crystal & symmetry & system & experiment & method & remark & volume [Å³ per atom] \\
\hline
rhombohedral Ga$_{2}$Y$_{2}$Sc$_{3}$N$_{7}$ & No. 160 & - & - & DFT (PBEsol) & - & 11.5 \\
rhombohedral GaCaSbS & No. 160 & - & - & PET-OMat-S (machine-learned potential) & - & 31.2 \\
orthorhombic ordered PbCdS$_{1.5}$Te$_{0.5}$ & No. 38 & - & - & DFT (PBEsol) & - & 29.7 \\
tetragonal NiFr$_{2}$H$_{4}$ & No. 139 & at 1.5 GPa & - & r2SCAN meta-GGA & - & 22.1 \\
tetragonal AlFe$_{2}$RuC & No. 123 & - & - & r2SCAN meta-GGA & doubtful & 11.6 \\
orthorhombic Lu$_{2}$O$_{3}$ (lutetium oxide) & No. 63 & -3% biaxial strain in the (010) plane & unstrained Lu2O3 (I213): volume = 14.02 Å³/atom (diffraction) & PET-MAD-S 1.6+D3(BJ) (machine-learned potential) & - & 11.9 \\
tetragonal TiCu$_{2}$BeTe$_{4}$ & No. 82 & - & - & DFT (PBEsol) & - & 25.2 \\
monoclinic Sn$_{3}$Zn$_{3}$S$_{4}$Se$_{2}$ & No. 12 & - & - & DFT (PBEsol) & - & 20.5 \\
rhombohedral GaCdPTe & No. 160 & - & - & DFT (PBEsol) & - & 26.3 \\
hexagonal CuPd$_{5}$ & No. 189 & - & - & EAM (force field) & - & 14.4 \\
orthorhombic Cr$_{2}$O$_{3}$ (chromia) & No. 71 & spins parallel & Cr2O3 (R-3c): volume = 9.64 Å³/atom (diffraction) & DFT (PBEsol) & - & 10.2 \\
tetragonal IrBaK$_{2}$O$_{4}$ & No. 119 & - & - & r2SCAN meta-GGA & - & 17.6 \\
hexagonal ZrTaSe$_{2}$ & No. 194 & - & - & rev-vdW-DF2 & - & 21.7 \\
tetragonal Cr$_{3}$MnTe$_{4}$ & No. 111 & - & - & PET-OMat-S (machine-learned potential) & - & 30.6 \\
rhombohedral TaNi$_{2}$LaO$_{6}$ & No. 146 & - & - & DFT (PBEsol) & - & 11.4 \\
monoclinic CoTi$_{2}$Ge$_{2}$ & No. 12 & at 15 GPa & - & PET-OMat-S (machine-learned potential) & - & 13.7 \\